| Formula | Symmetry | Case | Method | Remark | Result | experimental value |
|---|---|---|---|---|---|---|
| magnesium hafnium nitride MgHf<sub>3</sub>N<sub>4</sub> | No. 139 | +2.25% uniaxial strain along [001] | DFT (PBEsol) | - | computed band gap E<sub>g</sub> 0.00 eV | - |
| ZrTe<sub>2</sub>O<sub>6</sub> | No. 164 | - | SCAN+rVV10 | - | V/N 16.6 Å³/atom | - |
| Mg2HfGeO6 | R3 | R3 order with 54% unlike pairs | rMS-RPBEl | doubtful: it includes the strain energy of another functional's geometry | ΔE relative to the R3 ordered structure (46% unlike pairs) 22.44 meV/atom | - |
| intermetallic LaZn<sub>3</sub>Al | No. 107 | -1.6% uniaxial strain along [110] | PET-OMat-S (machine-learned potential) | - | strain energy 1.179 meV/atom; longitudinal stress in uniaxial tension (+) or compression (−) -1.162 GPa | - |
| EuNiSn3 | I4mm | - | PET-OMat-S (machine-learned potential) | - | polycrystalline shear modulus in the Voigt-Reuss-Hill approximation 18.09 GPa; Young's modulus (Voigt–Reuss–Hill average) 49.42 GPa; elastic stiffness coefficient c<sub>11</sub> 93.71 GPa; elastic stiffness coefficient c<sub>12</sub> 47.80 GPa; elastic stiffness coefficient c<sub>13</sub> 42.80 GPa; elastic stiffness coefficient c<sub>33</sub> 98.02 GPa | - |
| Pt5SSe8Te | P3m1 | -1% biaxial strain in the (0001) plane | r2SCAN-L | doubtful | average DOS within approximately ±0.4 eV of the Fermi level 0.256 states/eV per atom | - |
| In<sub>2</sub>AlAsSb<sub>2</sub> | No. 22 | +3% uniaxial strain along [001] | hybrid DFT (HSE06) | - | average DOS within approximately ±0.2 eV of the Fermi level 0.359 states/eV per atom | - |
| Zr<sub>4</sub>Cr<sub>3</sub>C<sub>2</sub>N<sub>5</sub> | No. 160 | - | SevenNet-0 (machine-learned potential) | - | min. optical phonon freq. at Γ (imag. as negative) -70.82 cm^-1 | - |
| intermetallic Mo<sub>5</sub>Ni<sub>4</sub> | No. 139 | -1% uniaxial strain along [110] | DFT (PBEsol) | - | V/N 13.1 Å³/atom | - |
| intermetallic Pt<sub>3</sub>Fe<sub>2</sub>Co | No. 25 | - | DFT (r2SCAN) | - | magnetization M 1.54 μB/atom | - |
| TiSOCl<sub>6</sub> | No. 2 | - | r2SCAN+D3(BJ) | doubtful | CBM effective mass 3.15 m₀ | - |
| Bi8Te3 | R-3m | -3% uniaxial strain along [0001] | PBEsol+D3(BJ) | - | computed band gap E<sub>g</sub> 0.00 eV | - |
| Mg<sub>2</sub>Ge<sub>2</sub>P<sub>3</sub>As | No. 38 | P1 order with 50% unlike pairs | DFT (PBEsol) | - | V/N 23.0 Å³/atom | - |
| silver selenide AgSe | No. 87 | +2.4% uniaxial strain along [001] | DFT (r2SCAN) | - | computed band gap E<sub>g</sub> 0.00 eV | - |
| ruthenium iridium silicide RuIr<sub>2</sub>Si<sub>2</sub> | No. 164 | - | hybrid DFT (HSE06) | - | elastic stiffness coefficient c<sub>33</sub> 317.9 GPa; elastic stiffness coefficient c<sub>44</sub> 156.6 GPa; ν<sub>VRH</sub> 0.309; polycrystalline P-wave velocity 5.666 km s⁻¹; aggregate shear-wave velocity V<sub>S</sub> 2.979 km s⁻¹; Debye temperature from elastic constants 413.3 K | - |
| indium gallium aluminum nitride InGa<sub>4</sub>Al<sub>2</sub>N<sub>7</sub> | No. 160 | - | DFT (PBEsol) | - | hole eff. mass (directional harmonic avg.) 0.574 m₀ | - |
| inverse Heusler Mn2CoGe | F-43m | -2.25% biaxial strain in the (001) plane, other dimensions held | DFT (PBEsol) | - | average DOS within approximately ±0.2 eV of the Fermi level 0.800 states/eV per atom; mean magnitude of the group velocity on the Fermi surface 1.266 10⁵ m/s; spin polarisation of the electronic states near the Fermi level 96.97 %; largest on-site spin moment 2.524 μ_B; magneto-crystalline anisotropy energy per atom (positive values indicate an easy axis) 0.018 meV/atom; magnetocrystalline anisotropy energy per unit volume (positive values favor an easy axis) 0.262 MJ/m³ | - |
| cobalt platinum nickel silicide Co<sub>2</sub>PtNiSi<sub>4</sub> | No. 38 | - | OFR2 | - | average DOS within approximately ±0.2 eV of the Fermi level 0.313 states/eV per atom; spin polarisation of the electronic states near the Fermi level -35.89 %; largest on-site spin moment 0.417 μ_B | - |
| carbon dioxide (CO<sub>2</sub>) | No. 167 | at 1 GPa | PET-MAD-S 1.6+D3(BJ) (machine-learned potential) | - | V/N 13.1 Å³/atom | CO2 (Pa-3) at ambient pressure: volume = 14.82 Å³/atom (150 K, diffraction) |
| hafnium titanium oxide HfTi<sub>3</sub>O<sub>8</sub> | No. 8 | +2% biaxial strain in the (001) plane | DFT (PBEsol) | - | computed band gap E<sub>g</sub> 2.28 eV | - |
| NbBAsO | No. 129 | - | MACE-MPA-0 (machine-learned potential) | - | V/N 12.8 Å³/atom | - |
| nickel palladium selenide NiPd<sub>4</sub>Se | No. 12 | on the lattice of Pd4PtSe | DFT (r2SCAN) | - | nearest-neighbor distance averaged over all atoms 2.608 Å; mean distance between the nickel site and the 14 closest atoms 2.923 Å | - |
| β-silver gallate | - | +1.8% shear strain between [001] and [010] | DFT (PBEsol) | - | reflectance (589 nm) 15.64 %; index of refraction at 589 nm 2.224; k at 589 nm 0.389; index of refraction at 193 nm 1.909; k at 193 nm 0.732 | - |
| iron platinum antimonide Fe<sub>3</sub>PtSb<sub>12</sub> | No. 148 | - | DFT (PBE) | - | heat of formation -0.13 eV/atom | - |